Simulation summary

| compound | space group | case | theory | remark | result | experimental value |
|---|---|---|---|---|---|---|
| orthorhombic HfO8SnTi2 | No. 44 | - | MACE-MPA-0+D3(BJ) (machine-learned potential) | - | heat of formation -3.00 eV/atom | - |
| (110)-oriented Heusler Cu2InSc surface | - | 6.8 Å film | WC | - | N(E) within ~0.2 eV of E_F 0.660 states/eV per atom | - |
| (100)-oriented tetragonal HfO2 surface | - | 3.5 Å film | PBE0@PBE | - | calculated min. direct gap 6.439 eV | bulk HfO2 (phase not stated): smallest direct gap = 5.9 eV |
| tetragonal MgO2Pb | No. 99 | - | LDA (VWN) | doubtful: it includes the strain energy of another functional's geometry | energy of mixing ΔE_mix (reference states: PbO and MgO, both in space group P4/nmm) 60.76 meV atom⁻¹ | - |
| monoclinic SSeZr | No. 12 | 2D slab, 2 layers | rev-vdW-DF2 | - | calculated band gap 0.59 eV | bulk SSeZr (alloy, P-3m1): band gap = 1.32 eV (optical absorption) |
| 1T-S2Sn | - | 2D slab, 4 layers | revPBE+D3(BJ) | - | electron affinity 5.43 eV | S2Sn (P-3m1): electron affinity = 4.16 eV (single crystal, 300 K, slight surface contamination, possible band bending, XPS and IPES) |
| cubic BaO6SrTi2 | No. 225 | - | GGA-PBEsol | - | ε_∞ (isotropic average) 6.572; n_avg (long-wavelength limit, mean over directions) 2.564; birefringence Δn (n_e − n_o) 0.000 | Ba0.5Sr0.5TiO3 (alloy, Pm-3m): electronic permittivity = 5.37 (298 K, square of refractive index, film deposited at 0% OMR, refractive index squared), refractive index = 2.45 (film, at 470 nm, 298 K) |
| ordered Sb2Se1.5Te1.5 | - | Bi replacing Te (site 2 of 3) in a sheet, 16.7% Bi | r2SCAN+D3(BJ) | doubtful | M_tot per cell 0.963 Bohr magnetons | - |